## Ge5Si3 [R3m]
Tersoff (force field) results
volume: 21.6 Å³/atom

## anatase TiO2, -1% biaxial strain in the (110) plane
GFN1-xTB (tight binding) results
volume: 10.0 Å³/atom
experimental value: unstrained TiO2 (I41/amd): volume 11.17 Å³/atom (diffraction)